the calcium scandium titanium oxide CaSc2TiO6 (Imm2) was studied in PBEsol, where its theoretical smallest direct gap equals 2.875 eV.
Within HSE06@PBE, a sheet of Bi2Br3I3 (+4.8% uniaxial strain in its plane, at right angles to a shortest lattice vector) is found to have a theoretical band gap of 3.34 eV.
Ta4Nb4As3P5 (Pm) (ε_[100] = +1.6%, uniaxial) was studied in PET-MAD-S 1.6 (machine-learned potential), where its energy relative to the unstrained cell equals 2.953 meV/atom and its uniaxial stress, positive in tension equals 3.616 GPa.
Within r2SCAN, beta-MoGe2 (I4/mmm) is found to have a density of states within about 0.2 eV of the Fermi level of 0.157 states/eV per atom and a mean Fermi velocity of 4.172 10⁵ m/s.
the titanium molybdenum niobium oxide TiMo2NbO8 (Pmmm) was studied in PET-OMat-S (machine-learned potential) (remark: doubtful: it relaxed to a cell whose proportions differ from the given one's by over 8%), where its volume equals 11.9 Å³ per atom.
Within PBEsol, the In-Al-Bi compound In3AlBi4 (P3m1) is found to have a lowest optical phonon at the zone centre (negative if imaginary) of 18.11 cm⁻¹.
Within GFN1-xTB (tight binding), the platinum sulfide PtS2 (P-3m1) is found to have a volume of 16.1 Å³ per atom. As measured, it has a volume of 18.26 Å³/atom (diffraction).
Si3Ge5 (Pmm2) (+0.75% biaxial strain parallel to (100)) was studied in PET-OMat-S (machine-learned potential), where its volume equals 22.6 Å³ per atom.
hcp Sc (+2.25% biaxial strain parallel to (10-10)) was studied in r2SCAN, where its density of states within about 0.2 eV of the Fermi level equals 2.042 states/eV per atom, its mean Fermi velocity equals 2.240 10⁵ m/s, its energy relative to the unstrained cell equals 7.991 meV/atom and its mean in-plane stress, positive in tension equals 2.123 GPa.
Within PBE0, In2NP (P3m1) is found to have a theoretical band gap of 0.55 eV.
Within PET-OMat-S (machine-learned potential), alpha-LiAlO2 (R-3m) (-1% biaxial strain parallel to (0001)) is found to have an energy relative to the unstrained cell of 2.473 meV/atom and a mean in-plane stress, positive in tension of -4.931 GPa.
Within WC, wurtzite BP (remark: without LO-TO splitting) is found to have a highest zone-center phonon frequency of 806 cm⁻¹. Measurements on BP (zinc blende, F-43m) find a highest zone-centre phonon of 794 cm⁻¹ (300 K, Raman scattering).